According to HISS, PdPt5Ag2 in Immm (+1.6% uniaxial strain along [001]) has a theoretical energy band gap of 0.0 eV.

According to optB88-vdW, LaNiBi in P6₃/mmc, #194 has a theoretical energy band gap of 0.0 eV.

At the DFT-LDA level, Ga₂S₂Se in Imm2, #44 shows a theoretical energy band gap of 0.5 eV.

According to HSE, In3GaSb4 in I-42m has a theoretical energy band gap of 0.3 eV.

At the HSE level, Y2B in R-3m (on the lattice of Y2C) shows a theoretical energy band gap of 0.0 eV.

At the GGA-PBEsol level, Ca₃MgO₄ in Cmmm, #65 (ε_[001] = -1.6%, uniaxial) shows a theoretical energy band gap of 3.8 eV.

According to HSE, Ag2ZnPbSe4 in I-4 has a theoretical energy band gap of 0.2 eV.

According to GGA-PBEsol, NaAg₃ZrSe₄ in P-43m, #215 ((111)-plane biaxial strain: +1%) has a theoretical energy band gap of 1.1 eV.

According to WC, Ag₄Au₂TaNbS₈ in P-4m2, #115 has a theoretical energy band gap of 1.0 eV.

According to GLLB-SC, AlBN₂ in Pmc2₁, #26 ((100)-plane biaxial strain: -2.4%) has a theoretical energy band gap of 7.1 eV.

According to HSE12+SOC, CaInBr₃ in Cmcm, #63 has a theoretical energy band gap of 4.1 eV.

At the GGA-PBEsol level, GeSiC₂ in R3m, #160 (sheared by +1.2% between the [1-100] and [0001] axes) (remark: doubtful: the gap is so narrow that the bands may be crossed or inverted) shows a theoretical energy band gap of 0.1 eV.

According to HSE, Si₂GeSn in Fmm2, #42 (pressure: 3 GPa) has a theoretical energy band gap of 0.4 eV.

At the BEEF-vdW level, Ca₂Zn₄B₄ON in Cmmm, #65 (using the Ca₂Co₄B₄ON cell parameters) shows a theoretical energy band gap of 0.0 eV.

At the optB88-vdW level, WTi2C3 in Cm (on the lattice of WMo2C3) shows a theoretical energy band gap of 0.0 eV.

At the DFT-LDA level, Lu₂YAlO₆ in R-3, #148 (using the La₂YAlO₆ cell parameters) shows a theoretical energy band gap of 3.6 eV.

At the evGW0@PBEsol level, MgZnGeSe₃S in P1, #1 shows a theoretical energy band gap of 2.9 eV.

According to sX-LDA, Ti₂Si₂TeSe in P4mm, #99 has a theoretical energy band gap of 0.0 eV.

According to PBEsol+U, HfZrRh₂As₂ in P-4m2, #115 has a theoretical energy band gap of 0.9 eV.

At the r²SCAN level, MgScCuZn in F-43m, #216 shows a theoretical energy band gap of 0.0 eV.

According to optB88-vdW, Pb₆MgSe₇ in I4/mmm, #139 (using the Pb₆CdSe₇ cell parameters) has a theoretical energy band gap of 0.7 eV.

According to MN12-SX, 1T-NbSe2 in P-3m1 (at 8 GPa) has a theoretical energy band gap of 0.0 eV. Measurements on NbSe2 (P63/mmc) at ambient pressure find a band gap of 0 eV (a metal, no gap).

At the r²SCAN level, WPdCu in Cmcm, #63 shows a theoretical energy band gap of 0.0 eV.

According to HSE12, B6AlP5As2 in R3m has a theoretical energy band gap of 0.0 eV.